DFT results

According to r2SCAN meta-GGA, NiPt (P-6m2) (on the lattice of NiAg) has a DOS at E_F of 1.389 states/eV per atom, a spin polarization P close to the Fermi level of -74.63 % and a largest atomic spin magnetic moment of 0.899 Bohr magnetons. Experimentally, unstrained Ni0.5Pt0.5 (alloy, Fm-3m) has an ordered moment of 0.28 μB (for Ni, magnetic diffuse neutron scattering).
According to DFT (PBEsol), KBiHf2O6 (Pmm2) (+1.5% uniaxial strain along [100]) has a cell volume per atom of 14 Å3/atom.